* barium tellurite (BaTeO3) [P2_1/m, monoclinic]: HSE06 calculated smallest direct gap 3.913 eV; vs measured: smallest direct gap = 3.8 eV (powder, diffuse reflectance)
* CaLiRbTe2 [I-4m2, tetragonal]: revM11 calculated smallest direct gap 7.448 eV
* TlLaTe2 [R3m], on the lattice of KLaTe2: WC calculated smallest direct gap 1.867 eV
* Ca2OS [R-3m, rhombohedral]: r2SCAN calculated smallest direct gap 3.447 eV
* ordered Cd0.2Mg0.6Zn0.2S0.4Te0.6 [Cm, monoclinic], under biaxial strain of -2.4% in the (001) plane, other dimensions fixed: PBEsol calculated smallest direct gap 1.276 eV
* ordered MgHf0.5Ti0.5N2 [P2/m, monoclinic], under uniaxial strain of +1.5% in the [001] direction: B3PW91 calculated smallest direct gap 2.021 eV
* Al7As2Sb5 [R3m, rhombohedral], under uniaxial strain of -1% in the [11-20] direction: r2SCAN calculated smallest direct gap 0.748 eV
* ordered BeGeP1.5Sb0.5 [C2, monoclinic]: DD-r2SCANH calculated smallest direct gap 1.451 eV
* NO2SrTa [P4mm, tetragonal]: r2SCAN calculated smallest direct gap 1.785 eV; vs measured: NO2SrTa (I4/mcm): band gap = 2.1 eV
* KSbTe2 [P4mm, tetragonal]: HSE06 calculated smallest direct gap 0.494 eV
* Al2O11Sn4 [P-1, triclinic]: r2SCAN+D3(BJ) calculated smallest direct gap 2.978 eV
* C2INO [P-1, triclinic]: DD-RSH-CAM calculated smallest direct gap 5.674 eV
* In2SnS [I-42d], -1.5% biaxial strain in the (001) plane: HSE06 calculated smallest direct gap 0.354 eV, energy relative to the unstrained cell 2.850 meV/atom, mean in-plane stress, positive in tension -0.946 GPa
* ordered Ge0.25Si0.75 [P3m1, trigonal]: GLLB-SC calculated smallest direct gap 1.147 eV
* cubic perovskite Cl3CsYb, under uniaxial strain of +2.4% in the [110] direction: LDA calculated smallest direct gap 0.665 eV
* Ag2CdSiTe4 [I-42m, tetragonal]: r2SCAN calculated smallest direct gap 0.624 eV
* ordered Mg0.5Zn0.5S [R3m, rhombohedral], under biaxial strain of -4.5% in the (0001) plane, other dimensions fixed: PBEsol calculated smallest direct gap 2.672 eV
* InGa2AlAs4 [R3m]: rMGGAC (remark: doubtful: the run may have ended in a false, metastable or unconverged electronic or spin state) calculated smallest direct gap 1.630 eV
* zinc thioaluminate (ZnAl2S4) [R-3m, rhombohedral]: vdW-DF3-opt2 calculated smallest direct gap 1.611 eV
* Cs2O5P2S [Imm2, orthorhombic]: HSE06 calculated smallest direct gap 5.554 eV
* ordered GaP0.5As0.5 [Pmn2_1, orthorhombic], with the lattice vectors of In2PAs: HISS calculated smallest direct gap 0.367 eV; vs measured: GaP0.5As0.5 (alloy, F-43m): smallest direct gap = 2.04 eV (polycrystal, 1e+17 carriers per cm³, 300 K, electroreflectance)
* ordered Hg0.25Mg0.75O [P-4m2, tetragonal]: optB88-vdW calculated smallest direct gap 0.937 eV
* Al2BaO6Zr [P-3m1, trigonal]: HSE06 calculated smallest direct gap 3.993 eV
* gallium(II) sulfide (GaS) [R3m, rhombohedral]: DD-PBE0 calculated smallest direct gap 2.763 eV; vs measured: GaS (P63/mmc): smallest direct gap = 2.8 eV (298 K, approximate one-photon absorption edge)